{"compound": "paraelectric SbSI", "space_group": "Pnma", "method": "vdW-DF-cx, Reuss's bound, as under hydrostatic pressure", "bulk modulus B [GPa]": 21}
{"compound": "AsK3S11Ta2", "space_group": "Cc", "experimental value": "volume = 24.22 Å³/atom (100 K, diffraction)", "method": "r2SCAN", "volume per atom [Å³ per atom]": 25.5}